A (0001) surface slab of NiCo2Ta (approximately 12 Å thick, indexed in the unit cell of the ordered structure) was studied in DFT-PBEsol, where its net spin moment equals 0.3 μB/atom.
Ni7Pt3 in C2/m, monoclinic was studied in DFT-r2SCAN, where its net spin moment equals 0.7 μB/atom.
A (11-20) film of Pt7Ni2 (about 7 Å thick ({211} on the underlying cubic axes), with Ir for the outermost Pt) was studied in DFT-r2SCAN, where its net spin moment equals 0.4 μB/atom.
the (0001) NiGeO3 surface in R-3, rhombohedral (13.6 Å slab) was studied in vdW-DF-cx, where its net spin moment equals 0.4 μB/atom.
the (10-10) Sn3Co2RuSc3 surface in P-62m, hexagonal (12.8 Å slab) was studied in BEEF-vdW, where its net spin moment equals 0.0 μB/atom.
Within PBEsol+U+SOC, the (11-20) surface of LiCrSe2 in R-3m (14.6 Å film) is found to have a net spin moment of 0.8 μB/atom.
Within r²SCAN+rVV10, the (110) surface of RuIr4Co3 in P4/mmm (9.3 Å film) (remark: doubtful) is found to have a net spin moment of 1.0 μB/atom.
Within DFT (LDA), a (100) surface slab of CoIr4Ru4 (film thickness ~8 Å, plane indexed on the ordered lattice, Cu replacing the outermost Ir atoms) is found to have a net spin moment of 0.1 μB/atom.
A (110) surface slab of Al4CoIr5 (t ≈ 8 Å, outermost Co atoms replaced with Rh) was studied in HISS, where its net spin moment equals 0.3 μB/atom.
LaCe2In2 in Imm2 was studied in DFT-r2SCAN, where its net spin moment equals 0.4 μB/atom.
Within PBEsol+SOC, the (10-11) U2PN2 surface in P-3m1, trigonal (5.8 Å slab) is found to have a net spin moment of 0.4 μB/atom.
Within DFT-PBEsol, the (100) Ni5Mn surface in Cmmm, orthorhombic (3.5 Å slab) is found to have a net spin moment of 1.2 μB/atom.
Within SOGGA, Rh4FeHfMg2 in P4/mmm, tetragonal is found to have a net spin moment of 0.5 μB/atom.
Ni4PtFe2Mn in Amm2, orthorhombic was studied in WC, where its net spin moment equals 1.5 μB/atom.
Ni8Co4Fe in C2/m, monoclinic was studied in DFT-r2SCAN, where its net spin moment equals 1.2 μB/atom.
Within vdW-DF-cx, the (110) surface of PdNiCu in I4mm (5.6 Å film) is found to have a net spin moment of 0.3 μB/atom.
PdNi5Co2 in Pm, monoclinic was studied in DFT-PBEsol, where its net spin moment equals 0.9 μB/atom.
Within DFT-r2SCAN, the (100) surface of Pt4Ni3Sn in I4/mmm (7.8 Å film) (remark: doubtful: the cell isn't fully relaxed) is found to have a net spin moment of 0.4 μB/atom.
NiZnMg2O4 in Cmmm, orthorhombic was studied in DFT-r2SCAN (remark: not the ground state), where its net spin moment equals 0.2 μB/atom.
Within PBEsol+SOC, the (100) CrHfN surface in P4/nmm, tetragonal (4.6 Å slab) (remark: doubtful) is found to have a net spin moment of 0.4 μB/atom.
Ni5Pt6P in Immm, orthorhombic was studied in DFT-HSE06, where its net spin moment equals 0.6 μB/atom.
the (10-10) AlCo4W surface in P-3m1, trigonal (4.0 Å slab) was studied in WC, where its net spin moment equals 0.9 μB/atom.
the (11-20) CoIr3 surface in R-3m, rhombohedral (5.4 Å slab) was studied in DFT-HSE06, where its net spin moment equals 0.9 μB/atom.
the (0001) Al3Cr surface in P6_3/mmc, hexagonal (9.1 Å slab) was studied in DFT (LDA), where its net spin moment equals 0.3 μB/atom.
Within HSE12s, the (100) MnSr2O3F surface in P4/nmm, tetragonal (5.7 Å slab) (remark: not the ground state) is found to have a net spin moment of 0.6 μB/atom.
Pt2FeV in Pmmn, orthorhombic was studied in DFT-PBEsol (remark: doubtful), where its net spin moment equals 0.5 μB/atom.
Within r²SCAN+rVV10, La3MnGaS7 in P63 (remark: not the ground state) is found to have a net spin moment of 0.4 μB/atom.
the (110) IrRb2O2F4 surface in C2/m, monoclinic (20.7 Å slab) was studied in DFT (LDA), where its net spin moment equals 0.1 μB/atom.
Within DFT-HSE06, MnTlSbI6 in P312, trigonal is found to have a net spin moment of 0.6 μB/atom.
the (100) Al3Co4Ta surface in I4/mmm, tetragonal (6.1 Å slab) was studied in DFT-PBEsol, where its net spin moment equals 0.0 μB/atom.
ErTiGe in P4/nmm was studied in WC, where its net spin moment equals 0.9 μB/atom. Measurements on it find a saturation moment per atom of 2.767 μB (polycrystal, in a saturating field, 2 K, magnetisation isotherm up to 7 T).
Within DFT-r2SCAN, the (001) Al8Co2Fe surface in Immm, orthorhombic (10.6 Å slab) (remark: not the ground state) is found to have a net spin moment of 0.1 μB/atom.